DFT results

[r²SCAN] NaBiSe2 in R-3m: formation energy from the elements = -0.85 eV atom⁻¹
[HSE06+D3] BiAsSe3 in Pnma: volume per atom = 24.7 Å^3/atom
[r2SCAN+rVV10] VMo2O6 in P42/mnm, (211) surface: vacuum work function = 4.98 eV
[PBEsol ΔSCF, scaled to measurement] Ca2AlF7 in Pnma: lowest Ce³⁺ 4f–5d absorption energy = 4.38 eV, 5d-to-4f radiative transition energy of trivalent cerium = 4.26 eV
[derived from a search for surface states (r2SCAN)] α-ZnP2: surface-to-bulk band gap ratio (semilocal DFT) = 100 %
[r2SCAN+rVV10] wolframite-type ScTaO4 in P2/c: volume per atom = 11.6 Å^3/atom
[r2SCAN+rVV10] EuI3 in Cmcm (remark: the magnetic order is undecided): largest atomic magnetic moment = 6.55 Bohr magnetons, saturation magnetization = 0.48 T, absolute spin polarisation at the Fermi level = 74 %, min(E_non-FM) − EFM = 2 meV per magnetic atom
[RPBE] Sc5AsSe4 in Immm, (010) surface: O adsorption energy (RPBE) = -0.64 eV
[r²SCAN] ScMnPt6 (111) surface in Fm-3m: specific surface energy = 1.78 J/m²
[HSE06] PdSi31B16P16 in C2: calculated VBM–CBM gap = 0.53 eV
[r2SCAN, against HSE06's band edges] Ga2SnO4 in Ama2, Br at an interstitial site: donor level below the CBM = 2.28 eV, EA − EV = 1.89 eV, depth ΔE of the deepest defect level from the closer of Ec and Ev = 1.89 eV
[DD-RSH-CAM with spin-orbit coupling] Ba3(BO3)As in P6_3/mmc: offset of the lowest direct gap above the band gap calculated with DD-RSH-CAM = 0.21 eV
[r²SCAN] Dy3Sb5O12 (110) surface in I-43m (remark: may be polar): specific surface energy = 1.05 J/m²
[an optimally tuned hybrid with spin-orbit coupling] CaHf(PO4)2 in C2/m: calculated VBM–CBM gap = 8.13 eV
[r²SCAN] Hf2ZrN in P6_3/mmc: total magnetic moment per atom = 0.00 μ_B/atom
[RPBE] GaAlBi2 in I-42d (remark: relaxed again to a volume 9% larger than its try's): H adsorption energy (RPBE) = 0.49 eV
[r2SCAN+rVV10] CuMg2InTe4 (101) surface in I-42m: specific surface energy = 0.54 J/m²
[an optimally tuned hybrid with spin-orbit coupling] Cu2AlBO4 in I-4: calculated VBM–CBM gap = 3.39 eV
[r²SCAN] NiAu3O6 in Cmmm: formation energy from the elements = -0.14 eV atom⁻¹
[revTPSS] YTiNi in P4/nmm: ρ = 5.68 g/cm3, Fermi-level density of states = 1.00 per eV per atom
[DD-r2SCANH with spin-orbit coupling] wurtzite ZnS: minimum direct energy gap less the fundamental gap with the dielectric-dependent hybrid DD-r²SCANH = 0.00 eV
[r²SCAN] HfNb6Mo2 (40-1) surface in C2/m: specific surface energy = 2.48 J/m²
[r2SCAN+U] pseudobrookite Sc2TiO5: bulk modulus K = 176 GPa
[r²SCAN] Heusler Pd2MnSb in Fm-3m: formation energy from the elements = -0.45 eV atom⁻¹